First-principles data

Calculations on Cs2NaLuF6 (space group Fm-3m) with an estimate of Ce³⁺'s light (PBEsol ΔSCF and a learned potential's force constants, scaled to measurement) yield an estimated photon energy of 5d → 4f emission from trivalent cerium of 3.90 eV.